Simulation summary

When orthorhombic Cs2LiVO4 (Cmc21, #36) is calculated with r²SCAN, the highest Γ-point phonon frequency without LO–TO splitting is 873 cm⁻¹, the Raman shift of the most intense peak is 847 cm⁻¹, the Raman scattering efficiency of the strongest peak above 50 cm⁻¹ is 83.6 10⁻⁹ per cm and steradian, the total Raman efficiency S_tot for shifts above 50 cm⁻¹ without LO lines is 307.9 10⁻⁹ per cm and steradian and the area fraction of the most intense Raman band among all bands above 50 cm⁻¹ (excluding longitudinal modes) is 27 %.
When trigonal K3Sn2O3Br (P-3m1, #164) is calculated with HSE06, the computed smallest direct band-gap energy Eg,dir is 3.18 eV.
When orthorhombic Rb2SnP2 (Ibam, #72) is calculated with r²SCAN, the orientation-averaged dn/dp is 10.24 10⁻³ per GPa, the stress-optical constant C_max is 43.5 per TPa, the largest longitudinal-mode acousto-optic figure of merit is 24.98 10⁻¹⁵ s³/kg and the largest Brillouin scattering figure of merit n⁷p²/ρv is 405.5 10⁻⁹ m² s/kg.
When ZrGeSb (P4/nmm) is calculated with PBEsol, the room-temperature resistivity is 19.5 uOhm cm.
When B2 YMg (Pm-3m, #221) is calculated with r²SCAN, the average volume per atom is 27.8 Å^3/atom. Measurements on it find a volume of 27.65 Å³/atom (diffraction).
We ran r2SCAN+rVV10, for one domain at 0 K on RbZn2Cl5 (P31m) and found that its magnitude of the longitudinal piezoelectric coefficient d33 along c is 17.1 pC/N.
We ran linear response in PBEsol on Na2Au3Si (R-3m) and found that its electron-phonon mass enhancement parameter λ is 0.48.
We ran r2SCAN+rVV10 on Pb4SBr6 (Imm2) and found that its heat of formation is -0.96 eV atom⁻¹.
When tetragonal NaGaS2 (I-42d, #122) is calculated with r²SCAN, the average volume per atom is 22.8 Å^3/atom.
We ran anisotropic Eliashberg theory in PBEsol on hexagonal Th3Be2Si3H (P-62m, #189) and found that its superconducting transition temperature from anisotropic Eliashberg theory is 0.0 K.
When ScTiRhPd (F-43m) is calculated with r²SCAN, the ρ_calc is 7.75 g/cm³, the E_coh is 5.32 eV atom⁻¹ and the DOS at the Fermi level is 1.027 per eV per atom.
When orthorhombic SiTeSe (I212121, #24) is calculated with HSE06, the computed energy band gap is 1.97 eV.
When rhombohedral KSrH3 (R3c, #161) is calculated with r²SCAN, the ρ_calc is 2.06 g/cm³, the decomposition energy ΔEd (compound minus competing phases) is 77 meV per atom and the E_coh is 2.37 eV atom⁻¹.
When RbNi3HgS2 (R-3m) is calculated with PBEsol, the electrical resistivity due to phonon scattering at 300 K along the least resistive direction is 6.40 uOhm cm, the ratio of the largest to the smallest principal resistivity is 378.87, the resistivity due to phonon scattering at 77 K, calculated with Ziman's formula is 1.46 uOhm cm, the relative temperature coefficient of the electron-phonon resistivity, d(ln ρ)/dT, at 300 K is 0.37 % per K, the electron mean free time in the Drude model at 300 K is 54.3 fs and the unscreened plasma energy ħω_p calculated with the PBEsol functional is 3.06 eV.
We ran r²SCAN on cubic Li4Cd3ZnP4 (P-43m, #215) and found that its heat of formation is -0.58 eV atom⁻¹.
We ran r2SCAN, from the optical spectrum on Pt3CuAl8 (R-3m) (wavelength: 532, thickness: 10) and found that its Drude plasma energy ħω_p is 7.33 eV.